compound	space group	lab value	functional	remark	result
TaNiB2	Pnma	TaNiB2 (phase not stated): density = 10.1 g/cm³	r2SCAN meta-GGA	-	density 11.40 g/cm³; decomposition energy ΔEd (compound minus competing phases) 19 meV atom⁻¹; crystal binding energy relative to isolated atoms 6.90 eV per atom; electronic DOS g(EF) 0.37 per eV per atom
MnWO4	I4_1md	MnWO4 (P2/c): volume = 11.50 Å³/atom (diffraction)	DFT (PBEsol)	-	volume 11 Å³/atom
Ti2MnPtSb2	R3m	-	r2SCAN meta-GGA	-	volume 19 Å³/atom
CoFeF6	C2/m	-	r²SCAN+U	-	net magnetic moment μ 0.0 μB/atom
Ti3GaB2	Pmm2	-	r2SCAN meta-GGA	-	density 5.31 g/cm³; crystal binding energy relative to isolated atoms 5.62 eV per atom; electronic DOS g(EF) 0.37 per eV per atom
YBO3	Pnma	-	r²SCAN+U	-	net magnetic moment μ 0.0 μB/atom
MnTcF6	P2/c	-	r2SCAN meta-GGA	-	volume 13 Å³/atom
CuO	Cccm	CuO (monoclinic, C2/c): formation enthalpy = -157.3 kJ/mol	DFT (PBEsol)	-	E_f -0.5 eV per atom
Sr(OH)2·H2O	Cm	-	r²SCAN+rVV10	-	volume 10 Å³/atom
Yb3Ag4	R-3	-	r2SCAN meta-GGA	-	E_f -0.3 eV per atom
Cs3TaTe4	I-43m	-	r²SCAN+rVV10	-	E_f -1.0 eV per atom
Li2CrO3	Fdd2	-	r²SCAN+U	-	E_f -2.2 eV per atom
KZnBi	P6_3/mmc	-	HSE06 hybrid DFT	-	calculated band-gap energy 0.0 eV
LiThSi	I4/mmm	-	r2SCAN meta-GGA	-	density 6.45 g/cm³; crystal binding energy relative to isolated atoms 4.52 eV per atom; electronic DOS g(EF) 0.62 per eV per atom
ThPa2U	I4/mmm	-	r2SCAN meta-GGA	-	density 14.96 g/cm³; decomposition energy ΔEd (compound minus competing phases) 173 meV atom⁻¹; crystal binding energy relative to isolated atoms 5.87 eV per atom; electronic DOS g(EF) 1.98 per eV per atom
Ba2FeAl3O8	P3	-	r²SCAN+U	-	volume 15 Å³/atom
eta-AuSn4	Ccce	AuSn4 (η, PtSn4 type, Aea2): density = 9.2 g/cm³	DFT (PBE)	-	density 8.47 g/cm³; decomposition energy ΔEd (compound minus competing phases) 1 meV atom⁻¹; crystal binding energy relative to isolated atoms 3.22 eV per atom; electronic DOS g(EF) 0.49 per eV per atom
BaBeO2	I4/mcm	-	AFQMC on cohesion (with the RPA's size correction)	-	AFQMC atomization energy per atom 5.46 eV per atom; correlation share of E_coh 32 %
UWC2	Pnma	-	r2SCAN meta-GGA	-	net magnetic moment μ 0.0 μB/atom
AgReO4	Cmcm	-	r2SCAN meta-GGA	-	decomposition energy ΔEd (compound minus competing phases) 23 meV atom⁻¹
TaCrGe	P-62m	-	r2SCAN meta-GGA	-	volume 15 Å³/atom
NaBi2TaO6	R3	-	HSE06 hybrid DFT	-	net magnetic moment μ 0.0 μB/atom
Mn5P2Se2	P63mc	-	r²SCAN+rVV10	-	volume 18 Å³/atom
Tm4Nb2O11	P-1	-	DFT (PBE)	-	E_f -3.3 eV per atom
TaBS	P-3m1	-	r²SCAN+rVV10	-	volume 14 Å³/atom
RbK3O2	P-4m2	-	r2SCAN meta-GGA	-	E_f -1.1 eV per atom
LiAg3Te2	P21	-	DFT (PBE)	-	density 7.01 g/cm³; decomposition energy ΔEd (compound minus competing phases) 12 meV atom⁻¹; crystal binding energy relative to isolated atoms 2.63 eV per atom; electronic DOS g(EF) 0.004 per eV per atom
KMnCrSe2	I-4m2	-	r2SCAN meta-GGA	-	density 4.24 g/cm³; decomposition energy ΔEd (compound minus competing phases) 32 meV atom⁻¹; crystal binding energy relative to isolated atoms 3.51 eV per atom
CrPt2AuZn2	P4mm	-	DFT (PBE)	-	density 14.11 g/cm³; crystal binding energy relative to isolated atoms 3.76 eV per atom; electronic DOS g(EF) 0.30 per eV per atom
AgBiP2Se6	R3	AgBiP2Se6 (R-3): smallest direct gap = 1.67 eV (at 20 K, by thermoreflectance, on a thin flake)	HSE06 hybrid DFT	-	calculated minimum vertical gap between the valence and conduction bands 2.36 eV
CsSnBrCl2 perovskite	P4/mmm	-	a fit to the RPA's screening (on r²SCAN's bands)	-	range-separation parameter of the model dielectric function 1.06 Å⁻¹
Na2C2O4	P21/c	highest zone-centre phonon = 1643 cm⁻¹ (Raman microprobe)	HSE06 hybrid DFT	without LO-TO splitting	maximum zone-center phonon frequency (no LO-TO splitting) 1704 cm^-1